Calculated properties

crystal	symmetry	case	method	calculated band gap [eV]	expt.
Zr2CN	R-3m	under biaxial strain of +1.5% in the (0001) plane	PW91	0.00	-
BaPbZr2O6	P4/mmm	uniaxial [001] strain of +0.8%	HSE06@PBE	4.67	-
ordered Ge0.75Si0.25O2	P2/m	uniaxial [001] strain of +1.6%	DFT (PBE)	1.83	-
ZrSSe	P3m1	-	optB88-vdW	0.56	ZrSSe (alloy, P-3m1): band gap = 1.32 eV (optical absorption)
TiNi	Pmma	at 9 GPa	TPSS	0.00	TiNi (austenite, Pm-3m) at ambient pressure: band gap = 0 eV (metallic, no gap)
LiLaBi2	P4/nmm	-1.5% uniaxial strain along [110]	DFT (PBEsol)	0.00	-
ferroelectric orthorhombic HfO2	-	(001) biaxial strain, ε∥ = -3.6%, ε⊥ = 0	RPBE	4.51	unstrained HfO2 (monoclinic, P21/c): band gap = 5.8 eV
CdZnSSe	R3m	on the lattice of HgZnSSe	DFT (PBE)	0.99	Cd0.5Zn0.5S0.5Se0.5 (wurtzite, P63mc): band gap = 2.45 eV (film, 300 K, optical transmission)
GaBNAs	Pmn2_1	using the GaBNP cell parameters	DFT (PBEsol)	0.31	-
ordered Mg0.5Zn0.5Se	R3m	-	HSE06@PBE	2.47	-
perovskite KZnF3	-	-	GW (G₀W₀@PBE)	7.58	-
PbCd4SeTe4	R3m	-	DFT-LDA	0.52	-
wurtzite ZnS	-	initial structure: wurtzite	PBE0@PBE	4.23	band gap = 3.91 eV (2H, 2 K, gap at Gamma)
MoReSe4	-	2D sheet, -0.75% in-plane biaxial strain	DFT (PBEsol)	0.00	-
YI3	P-31m	using the BiI3 cell parameters	PBE+D3(BJ)	2.64	-
B1 AgBr	-	-	HSE06 hybrid DFT	1.85	band gap = 2.5 eV (powder, UV-vis diffuse reflectance)
Li2TaNbO6	C2/m	uniaxial [100] strain of -1.2%	DFT (PBEsol)	3.71	-
In8Te2Se5S	P3m1	-	HSE06@PBE	0.77	-
NiRuAl2	P4/mmm	-	r2SCAN meta-GGA	0.00	-
WS2	-	2D sheet, uniaxial strain of +4.5% parallel to the shortest primitive vector	DFT-LDA	1.40	-
SiCO4	P2_1	under biaxial strain of -2.4% in the (001) plane	HSE06@PBE	8.55	-
MnCl2	C2/m	under biaxial strain of -2.4% in the (001) plane	rVV10	1.63	-
ordered W0.5Mo0.5O3	P4mm	under biaxial strain of -2% in the (001) plane	HSE06@PBE	1.79	-
CsVMo2O8	P-3m1	-	PBE0	0.00	-